Computed values

## SrBa2Na6Te6 (P-3m1)
r2SCAN+rVV10 results
magnetization M: 0.00 μ_B/atom

## α-BIBO (C2)
HSE06 results
computed minimum direct energy gap: 5.80 eV
computed E_gap with SO coupling: 4.93 eV
crystal density: 4.72 g/cm^3
ΔE vs. competing phases: -3 meV atom⁻¹
experiment: band gap = 4.55 eV (single crystal), density = 4.8969 g/cm³ (single crystal)

## Hg18GeS20 (P-42m)
r2SCAN+rVV10 results
ΔH_f: -0.21 eV/atom

## Bi6Al3Hf15Cs2 (P-3m1)
r2SCAN+rVV10 results
crystal density: 10.60 g/cm^3
ΔE vs. competing phases: 46 meV atom⁻¹
atomization energy per atom: 5.24 eV/atom
total density of states (TDOS) at E_F: 0.68 per eV per atom

## CuBa4Na3Te4F4 (P-42m)
r2SCAN+rVV10 results
ΔH_f: -2.41 eV/atom

## Mo5Cu4O17 (P-1)
HSE06 results
computed electronic band gap: 1.99 eV

## Mo4Hf4B16H (P3m1)
r²SCAN results
magnetization M: 0.00 μ_B/atom

## Ni3ZnGa2 (P6/mmm)
r²SCAN results
ΔH_f: -0.29 eV/atom